{"formula": "CdPd₃", "sg": "P6₃/mmc", "xc": "DFT (r2SCAN)", "electronic DOS in a window of about ±0.2 eV centered on the Fermi energy [states/eV per atom]": 0.892}
{"formula": "Ag₂Ba", "sg": "P6/mmm", "xc": "PBEsol+D3(BJ)", "electronic DOS in a window of about ±0.2 eV centered on the Fermi energy [states/eV per atom]": 0.393, "mean carrier speed at the Fermi energy [10⁵ m/s]": 5.816}
{"formula": "Mo4CuPt2Ni", "sg": "Amm2", "xc": "DFT (PBEsol)", "electronic DOS in a window of about ±0.2 eV centered on the Fermi energy [states/eV per atom]": 1.006}
{"formula": "Ni₂Pd", "sg": "P3̄m1", "case": "biaxial ε∥ = +0.75%, (0001) plane", "xc": "rMS-RPBEl", "electronic DOS in a window of about ±0.2 eV centered on the Fermi energy [states/eV per atom]": 1.196, "mean carrier speed at the Fermi energy [10⁵ m/s]": 3.097, "electron spin polarization in an energy window around EF [%]": -71.54, "highest spin magnetic moment among all atomic sites [μB]": 0.833}
{"formula": "Pt₅YAs", "sg": "P4/mmm", "xc": "DFT (r2SCAN)", "electronic DOS in a window of about ±0.2 eV centered on the Fermi energy [states/eV per atom]": 0.274, "arithmetic mean of the Voigt and Reuss shear moduli [GPa]": 60.45, "Hill-averaged Young's modulus [GPa]": 164.1, "elastic stiffness coefficient c11 [GPa]": 261.3, "elastic stiffness coefficient c12 [GPa]": 178.9, "elastic stiffness coefficient c13 [GPa]": 139.7}
{"formula": "Cr₂Ta₅", "sg": "R3̄m", "case": "biaxial ε∥ = -1.5%, (0001) plane", "xc": "optPBE-vdW", "electronic DOS in a window of about ±0.2 eV centered on the Fermi energy [states/eV per atom]": 1.184, "elastic strain energy [meV per atom]": 6.909, "direction-averaged in-plane stress σip (positive for tension) [GPa]": -4.007}
{"formula": "tungsten tetrafluoride", "sg": "I4/mmm", "xc": "hybrid DFT (HSE06)", "electronic DOS in a window of about ±0.2 eV centered on the Fermi energy [states/eV per atom]": 0.321}
{"formula": "Re₂WS₄Se₂", "sg": "P6̄m2", "xc": "r2SCAN+rVV10", "electronic DOS in a window of about ±0.2 eV centered on the Fermi energy [states/eV per atom]": 0.444}
{"formula": "CrMoB2", "sg": "Amm2", "xc": "MS2", "electronic DOS in a window of about ±0.2 eV centered on the Fermi energy [states/eV per atom]": 0.512, "mean carrier speed at the Fermi energy [10⁵ m/s]": 4.413}
{"formula": "AuFe₂WN", "sg": "P4/mmm", "xc": "PBEsol+SOC", "remark": "not the ground state", "electronic DOS in a window of about ±0.2 eV centered on the Fermi energy [states/eV per atom]": 0.941, "highest spin magnetic moment among all atomic sites [μB]": 2.329, "maximum on-site orbital magnetic moment (absolute value) [μB]": 0.103}
{"formula": "PbCuLa", "sg": "P6₃mc", "case": "biaxial ε∥ = +1.5%, (101̄0) plane", "xc": "WC", "electronic DOS in a window of about ±0.2 eV centered on the Fermi energy [states/eV per atom]": 0.246}
{"formula": "B2 nickel(II) oxide", "xc": "rSCAN", "remark": "not the ground state", "electronic DOS in a window of about ±0.2 eV centered on the Fermi energy [states/eV per atom]": 1.010, "mean carrier speed at the Fermi energy [10⁵ m/s]": 2.068, "electron spin polarization in an energy window around EF [%]": -100, "highest spin magnetic moment among all atomic sites [μB]": 1.532, "experiment": "NiO (rock salt, Fm-3m): ordered moment = 2 μB (for Ni)"}
{"formula": "Ni₃Co₂", "sg": "C2/m", "xc": "AM05", "electronic DOS in a window of about ±0.2 eV centered on the Fermi energy [states/eV per atom]": 1.180, "electron spin polarization in an energy window around EF [%]": -72.63, "highest spin magnetic moment among all atomic sites [μB]": 1.657}
{"formula": "NiSiP2", "sg": "P-4m2", "case": "+0.5% biaxial strain in the (001) plane", "xc": "MS2", "electronic DOS in a window of about ±0.2 eV centered on the Fermi energy [states/eV per atom]": 0.410, "mean carrier speed at the Fermi energy [10⁵ m/s]": 4.912}
{"formula": "Al₄Ni₂AgIr", "sg": "I4mm", "xc": "SCAN", "electronic DOS in a window of about ±0.2 eV centered on the Fermi energy [states/eV per atom]": 0.408}
{"formula": "Al₃IrCu₂", "sg": "P4/mmm", "xc": "DFT (LDA)", "electronic DOS in a window of about ±0.2 eV centered on the Fermi energy [states/eV per atom]": 0.327}
{"formula": "TaZrHfTe₆", "sg": "Cm", "xc": "r2SCAN+D3(BJ)", "electronic DOS in a window of about ±0.2 eV centered on the Fermi energy [states/eV per atom]": 0.426, "arithmetic mean of the Voigt and Reuss shear moduli [GPa]": 22.05, "Hill-averaged Young's modulus [GPa]": 53.06, "ν (Hill average)": 0.203}
{"formula": "Co₈Mn", "sg": "I4/mmm", "xc": "vdW-DF2", "electronic DOS in a window of about ±0.2 eV centered on the Fermi energy [states/eV per atom]": 1.272, "electron spin polarization in an energy window around EF [%]": -44.14, "highest spin magnetic moment among all atomic sites [μB]": 2.856}
{"formula": "MgAuP", "sg": "P63/mmc", "case": "at 8 GPa", "xc": "vdW-DF2", "electronic DOS in a window of about ±0.2 eV centered on the Fermi energy [states/eV per atom]": 0.230}
{"formula": "RhMnAs", "sg": "P6̄2m", "case": "120° spin structure", "xc": "DFT (PBEsol)", "electronic DOS in a window of about ±0.2 eV centered on the Fermi energy [states/eV per atom]": 0.923, "highest spin magnetic moment among all atomic sites [μB]": 3.291, "relative total energy (ferromagnetic start = 0) [meV per Mn atom]": 200.7, "experiment": "RhMnAs (P-62m): ordered moment = 3.55 μB (for Mn, roughly, at 6 K, by neutron diffraction)"}
{"formula": "Cu3AsSe4", "sg": "I-42m", "xc": "DFT (r2SCAN)", "electronic DOS in a window of about ±0.2 eV centered on the Fermi energy [states/eV per atom]": 0.255}
{"formula": "Pd5Au2Cu", "sg": "I4/mmm", "case": "+2.25% uniaxial strain along [100], other dimensions held", "xc": "DFT (PBEsol)", "electronic DOS in a window of about ±0.2 eV centered on the Fermi energy [states/eV per atom]": 1.073, "elastic strain energy [meV per atom]": 5.477, "uniaxial stress σ (positive in tension) [GPa]": 5.694}
{"formula": "Cu₄Mg₄LaCa", "sg": "P1̄", "xc": "DFT (PBEsol)", "electronic DOS in a window of about ±0.2 eV centered on the Fermi energy [states/eV per atom]": 0.531}
{"formula": "FePtAl2", "sg": "P4/mmm", "xc": "hybrid DFT (HSE06)", "electronic DOS in a window of about ±0.2 eV centered on the Fermi energy [states/eV per atom]": 0.172, "mean carrier speed at the Fermi energy [10⁵ m/s]": 7.116, "arithmetic mean of the Voigt and Reuss shear moduli [GPa]": 104.8, "Hill-averaged Young's modulus [GPa]": 269.0, "elastic stiffness coefficient c11 [GPa]": 287.4, "elastic stiffness coefficient c12 [GPa]": 188.2}
{"formula": "Pu₄As₃P", "sg": "Pm3̄m", "xc": "rev-vdW-DF2", "electronic DOS in a window of about ±0.2 eV centered on the Fermi energy [states/eV per atom]": 3.367, "electron spin polarization in an energy window around EF [%]": 96.99, "highest spin magnetic moment among all atomic sites [μB]": 4.925}
{"formula": "Hf8Cr", "sg": "I4/mmm", "xc": "DFT (PBEsol)", "electronic DOS in a window of about ±0.2 eV centered on the Fermi energy [states/eV per atom]": 1.504}
{"formula": "Ga₂Ir₂Mg", "sg": "P4/mbm", "xc": "HSE12s", "electronic DOS in a window of about ±0.2 eV centered on the Fermi energy [states/eV per atom]": 0.202}
{"formula": "LuY₄P₅", "sg": "I4/m", "case": "biaxial ε∥ = +3%, (001) plane", "xc": "DFT (r2SCAN)", "electronic DOS in a window of about ±0.2 eV centered on the Fermi energy [states/eV per atom]": 0.062, "elastic strain energy [meV per atom]": 26.02, "direction-averaged in-plane stress σip (positive for tension) [GPa]": 5.818}
{"formula": "Sn₄CuPd", "sg": "P4/mmm", "case": "+1.5% axial strain along [001] at fixed cross-section", "xc": "DFT (LDA)", "electronic DOS in a window of about ±0.2 eV centered on the Fermi energy [states/eV per atom]": 0.376}
{"formula": "NiAs-type SnPt", "case": "biaxial ε∥ = +1.5%, (112̄0) plane", "xc": "BEEF-vdW", "electronic DOS in a window of about ±0.2 eV centered on the Fermi energy [states/eV per atom]": 0.443, "mean carrier speed at the Fermi energy [10⁵ m/s]": 8.345, "elastic strain energy [meV per atom]": 4.449, "direction-averaged in-plane stress σip (positive for tension) [GPa]": 2.245}
{"formula": "Nb₃ScC₂P₂", "sg": "P3m1", "case": "ε_[11̄00] = -0.5%, uniaxial", "xc": "SG4", "electronic DOS in a window of about ±0.2 eV centered on the Fermi energy [states/eV per atom]": 0.231}
{"formula": "PdSnS4", "sg": "P2/m", "xc": "LDA (VWN)", "electronic DOS in a window of about ±0.2 eV centered on the Fermi energy [states/eV per atom]": 0.084}